Within PET-OMat-S (machine-learned potential), cubic Bi2Ta2O7 (space group Fd-3m, no. 227) is found to have a bulk modulus of 160 GPa.
zircon ScVO4 ((001) biaxial strain, ε = +2%) was studied in AM05, where its computed min. direct gap equals 2.690 eV. Experimentally, unstrained ScVO4 (I41/amd) has an optical gap of 3.49 eV (77 K, lowest band of the luminescence excitation spectrum).
Within HSE, TiC (space group P-6m2) is found to have an electronic density of states near the Fermi level (within about 0.2 eV) of 0.112 states/eV per atom.
SrAgSb (space group P-6m2) was studied in GGA-PBEsol (remark: without LO-TO splitting), where its highest Γ-point phonon frequency equals 175 cm^-1.
Cr6SnSi (space group P3) was studied in HSEsol, where its computed energy gap equals 0.0 eV.
Within HSE, orthorhombic CsAsS3 (space group Immm, no. 71) is found to have an atomic volume of 34 Å³ per atom.
Within MS2, cubic NiAl (space group P213, no. 198) is found to have an electronic density of states near the Fermi level (within about 0.2 eV) of 0.339 states/eV per atom.
Within r²SCAN, tetragonal Hf2Sn (space group I4/mmm, no. 139) ((001) biaxial strain, ε = +3%) is found to have an atomic volume of 23 Å³ per atom.
Zn5HgSiO8 (space group Immm) was studied in GGA-PBEsol, where its reflectivity at 589 nm equals 18.38 %, its refractive index at 589 nm equals 2.497, its k at 589 nm equals 0.086, its refractive index at 193 nm equals 2.181 and its k at 193 nm equals 0.905.
Within SCAN+rVV10, cubic MnAg3 (space group Pm-3m, no. 221) (remark: not the ground state) is found to have an atomic volume of 17 Å³ per atom.
Within r²SCAN, tetragonal Fe6Sc2N (space group P4/mmm, no. 123) (lattice fixed to that of Fe6Ga2N) is found to have a computed energy gap of 0.0 eV.
Within GGA-PBEsol, CdMg3Se4 (space group I-42m) is found to have a VRH shear modulus G of 15.03 GPa, an E_VRH of 40.90 GPa, a c11 of 60.17 GPa, a c12 of 43.27 GPa and a c13 of 43.22 GPa.